formula & space group & system & experiment & functional & remark & result \\
\hline
hexagonal In$_2$NP & P$\bar{6}$m2, no. 187 & - & - & DFT (LDA) & doubtful & N(E) within ~0.2 eV of E$_F$ 0.247 states/eV per atom \\
TiSn2Se6 & C2/m & -0.5% uniaxial strain along [010] & - & PBE+D3(BJ) & - & N(E) within ~0.2 eV of E$_F$ 0.302 states/eV per atom; ΔE vs. the undeformed cell 0.201 meV per atom; uniaxial stress (tension positive) -0.376 GPa \\
γ′-Fe$_4$C & - & - & - & AM05 & - & N(E) within ~0.2 eV of E$_F$ 1.027 states/eV per atom; spin polarization around the Fermi energy -75.21 %; largest local magnetic moment (spin contribution) 3.036 μB \\
tetragonal perovskite SrRuO$_3$ & I4/mcm, no. 140 & +3% [110] uniaxial strain & unstrained SrRuO3 (Pnma): ordered moment 1.4 μB (for Ru, neutron powder diffraction) & PW91 & - & N(E) within ~0.2 eV of E$_F$ 0.467 states/eV per atom; spin polarization around the Fermi energy -34.74 %; largest local magnetic moment (spin contribution) 1.275 μB \\
L10 FeNi & P4/mmm, no. 123 & - & FeNi (alloy, Fm-3m): ordered moment 2.6 μB (for Fe, neutron diffuse scattering) & DFT-PBEsol & - & N(E) within ~0.2 eV of E$_F$ 0.626 states/eV per atom; Fermi velocity averaged over the Fermi surface 4.536 10⁵ m/s; spin polarization around the Fermi energy -27.58 %; largest local magnetic moment (spin contribution) 2.530 μB \\
monoclinic Ta$_3$NbCN$_3$ & Cm, no. 8 & - & - & SCAN & - & N(E) within ~0.2 eV of E$_F$ 0.278 states/eV per atom \\
tetragonal Fe$_3$Co$_4$Pt & I4/mmm, no. 139 & - & - & DFT-PBEsol & - & N(E) within ~0.2 eV of E$_F$ 0.677 states/eV per atom; spin polarization around the Fermi energy -44.92 %; largest local magnetic moment (spin contribution) 2.803 μB \\
orthorhombic WMo$_2$ & Fmmm, no. 69 & at the lattice parameters of NbMo$_2$ & - & DFT-PBEsol & - & N(E) within ~0.2 eV of E$_F$ 0.581 states/eV per atom; Fermi velocity averaged over the Fermi surface 7.089 10⁵ m/s \\
tetragonal CuLaScO$_4$ & I4mm, no. 107 & - & - & DFT-PBEsol & - & N(E) within ~0.2 eV of E$_F$ 0.175 states/eV per atom \\
rock-salt HgS & Fm-3m & - & - & DFT-PBEsol & - & N(E) within ~0.2 eV of E$_F$ 0.484 states/eV per atom; Fermi velocity averaged over the Fermi surface 5.360 10⁵ m/s \\
orthorhombic TaNbCN & Pmm2, no. 25 & - & - & SCAN & - & N(E) within ~0.2 eV of E$_F$ 0.528 states/eV per atom; Fermi velocity averaged over the Fermi surface 3.818 10⁵ m/s \\
D023 HfAl$_3$ & - & under biaxial strain of +3% in the (110) plane & - & DFT-PBE & - & N(E) within ~0.2 eV of E$_F$ 0.279 states/eV per atom; ΔE vs. the undeformed cell 22.99 meV per atom; average in-plane stress (tensile positive) 6.678 GPa \\